Computed values

## orthorhombic Au2O3 in Fdd2, no. 43
PET-OMAD-S (machine-learned potential) results
mean atomic volume: 13.0 Å³ per atom
expt.: volume = 12.95 Å³/atom (diffraction)

## trigonal TiMo2Se6 in P3m1, no. 156, -1.5% biaxial strain parallel to (0001)
rVV10 results
mean atomic volume: 21.2 Å³ per atom

## orthorhombic ZrSnO4 in P212121, no. 19
rigid-ion Morse (force field) results
mean atomic volume: 11.2 Å³ per atom

## Cs2TeBr4I2 in C2/m
r2SCAN results
mean atomic volume: 41.0 Å³ per atom

## NbVFe in Imma
PET-OMat-S (machine-learned potential) results
mean atomic volume: 14.1 Å³ per atom

## rhombohedral KAuCl2 in R-3m, no. 166
PET-OMat-S (machine-learned potential) results
mean atomic volume: 40.1 Å³ per atom

## orthorhombic TiTa3Si2 in Fmm2, no. 42, +1% biaxial strain parallel to (001)
HSEsol results
mean atomic volume: 15.7 Å³ per atom

## monoclinic YAgTe2 in P2/m, no. 10
PBEsol results
mean atomic volume: 29.8 Å³ per atom

## cubic Ca6ZrSe2S6 in Fm-3m, no. 225
r2SCAN results
mean atomic volume: 25.1 Å³ per atom

## tetragonal WMo5Pt2 in P-4m2, no. 115
PBEsol results
mean atomic volume: 15.3 Å³ per atom

## tetragonal SiGe5 in P-4m2, no. 115
HISS results
mean atomic volume: 22.0 Å³ per atom

## trigonal ZnS in P3m1, no. 156, -2% biaxial strain parallel to (11-20)
Stillinger-Weber (force field) results
mean atomic volume: 19.4 Å³ per atom
expt.: unstrained ZnS (10-layer polytype, P63mc): volume = 19.76 Å³/atom (diffraction)